DFT results

We ran DFT (PBEsol) on AlCdAsSe (R3m, rhombohedral) and found that its theoretical energy gap is 1.03 eV.

We ran EV93 on AgCNS (Pnnm, orthorhombic) (+1.5% (001) biaxial strain, out-of-plane dimension fixed) and found that its theoretical energy gap is 2.70 eV. As measured, AgCNS (C2/c) has a band gap of 3.4 eV (powder, nanostructure, diffuse reflectance).

We ran DFT-LDA on AlMgTlCl6 (P312, trigonal) and found that its theoretical energy gap is 4.01 eV.

When PtBa2O4 (Pbam, orthorhombic) is calculated with revM11, the theoretical energy gap is 7.66 eV.

We ran DFT-LDA on Nb3VO10 (Pm) and found that its theoretical energy gap is 1.74 eV.

We ran DFT (PBEsol) on Al2ZnAu3 (P4/mmm, tetragonal) and found that its theoretical energy gap is 0.00 eV.

We ran PBE0-1/3 on VRb2Cl3F (Immm, orthorhombic) (uniaxially strained by +0.8% along [001]) (remark: not the ground state) and found that its theoretical energy gap is 5.27 eV.

When zirconium molybdate (C2/c, monoclinic) (uniaxially strained by -1.5% along [001]) is calculated with hybrid DFT (HSE06), the theoretical energy gap is 4.35 eV.

We ran DFT-LDA on SbAsO4 (I4_1/a, tetragonal) and found that its theoretical energy gap is 2.33 eV.

We ran TASK on VRhBa2O6 (Fm-3m, cubic) (using the Ba2RhTaO6 cell parameters) and found that its theoretical energy gap is 0.32 eV.

We ran GW (G0W0@r2SCAN) on Zn2Pb3STe4 (Cm, monoclinic) and found that its theoretical energy gap is 1.16 eV.

When Al2GaBP4 (R3m, rhombohedral) is calculated with hybrid DFT (HSE06), the theoretical energy gap is 1.71 eV.